Simulation summary

BeZnSnGeP4 (space group No. 82) (+2.25% shear deformation between [001] and [110]) was studied in DFT-LDA, where its calculated Eg (direct) equals 1.134 eV.
Within r2SCAN meta-GGA, Ge3As4 (space group I-43d) (+1.6% biaxial strain in the (001) plane) is found to have a calculated E_gap of 0.00 eV.
Within DFT (PBEsol), Ga3NPAs (space group No. 8) (biaxially strained by -2% in the (001) plane) is found to have a cell parameter a of 11.98 angstrom, a b-axis lattice constant of 3.601 angstrom, a c of 5.229 angstrom, a volumetric mass density of 5.334 g/cm³, an average nearest-neighbor distance ⟨dNN⟩ of 2.099 angstrom and a shortest center-to-vertex distance in the Ga coordination polyhedron of 1.944 angstrom.
FeNiB (space group No. 69) (uniaxially strained by -1.5% along [001]) was studied in DFT (PBEsol), where its mean atomic volume equals 8.5 A^3/atom.
Hf2Ag (space group No. 139) was studied in DFT (PBEsol), where its volumetric mass density equals 12.90 g/cm³, its average nearest-neighbor distance ⟨dNN⟩ equals 2.972 angstrom, its cell parameter a equals 3.182 angstrom, its c equals 11.82 angstrom and its avg. NN distance at the Hf site (12 neighbors) equals 3.061 angstrom.
Within optB88-vdW, ordered NbReSe3.5Te0.5 (space group No. 6) (biaxially strained by +3% in the (001) plane) is found to have a mean density of states in a window of roughly ±0.4 eV centred on EF of 0.600 states/eV per atom.
Experimentally, unstrained PbCl2 (Pnma) has a volume of 25.91 Å³/atom (diffraction). PbCl2 (space group Fm-3m) (-1.5% uniaxial strain along [110]) was studied in r2SCAN meta-GGA, where its mean atomic volume equals 28.5 A^3/atom.
ordered Ge0.125Si0.875 (space group No. 215) was studied in PW91, where its lowest optical phonon frequency at Γ (imaginary shown as negative) equals 119.6 cm^-1.
PbGe3 (space group No. 186) was studied in DFT (PBE), where its mean atomic volume equals 28.4 A^3/atom.
In experiments on LaB6 (Pm-3m), the volume is 10.26 Å³/atom (diffraction). Within revTPSS, lanthanum hexaboride (LaB6) (space group No. 221) is found to have a mean atomic volume of 10.1 A^3/atom.
Within HSE06@PBE, Hf2SnSiO8 (space group I-4m2) (+2.4% uniaxial strain along [110]) is found to have a calculated E_gap of 5.10 eV.
Within DFT (PBEsol), CsTlPb2F6 (space group No. 146) is found to have a calculated E_gap of 3.49 eV.
Within PBE+D3(BJ), ordered W0.5Mo0.5S2 (space group No. 187) (uniaxially strained by +3.6% along [0001], zero transverse strain) is found to have an average nearest-neighbor distance ⟨dNN⟩ of 2.406 angstrom, a shortest center-to-vertex distance in the W coordination polyhedron of 2.410 angstrom and a longest center-to-vertex distance in the W coordination polyhedron of 2.410 angstrom.
Within MACE-MPA-0 (machine-learned potential), InVCSn (space group No. 156) is found to have a mean atomic volume of 19.7 A^3/atom.
Si5GeN8 (space group Cc) was studied in GFN1-xTB (tight binding), where its mean atomic volume equals 11.6 A^3/atom.
Nb2W3C2N3 (space group No. 187) was studied in DFT (PBE), where its mean density of states in a window of roughly ±0.2 eV centred on EF equals 0.270 states/eV per atom.
Na2LiS3 (space group No. 38) was studied in SCAN (remark: doubtful: it includes the strain energy of another functional's geometry), where its E_f equals -1.01 eV atom⁻¹.
Within DFT (PBE), ordered Hf0.5Zr0.5NbO4 (space group No. 6) (lattice parameters set to HfZrTi2O8 values) is found to have a mean density of states in a window of roughly ±0.4 eV centred on EF of 0.436 states/eV per atom.
β-trimagnesium diarsenide was studied in PW91, where its lowest optical phonon frequency at Γ (imaginary shown as negative) equals 99.84 cm^-1.
Within DFT (PBE), magnesium tin nitride (MgSnN2) (space group No. 156) (biaxially strained by -0.8% in the (11-20) plane) is found to have an εzz (z normal to the (11-20) plane) of 0.600 %.
Within SCAN, AgAlSSe (space group No. 9) (biaxially strained by +1.5% in the (010) plane) is found to have a hole conductivity effective mass (directional harmonic mean) of 0.602 m0.
Within DFT (PBEsol), ordered PdGe0.5Si0.5 (space group No. 11) is found to have a mean atomic volume of 15.2 A^3/atom.
Experimentally, unstrained SiO2 (amorphous, fused silica) has a band gap of 9.0 eV (298 K). Within r2SCAN meta-GGA, silicon(IV) oxide (SiO2) (space group No. 9) (uniaxially strained by -1.5% along [100]) is found to have a calculated E_gap of 6.24 eV.
Within HSE06@PBE, ordered Ge0.5Sn0.5O2 (space group No. 31) is found to have a calculated E_gap of 2.79 eV.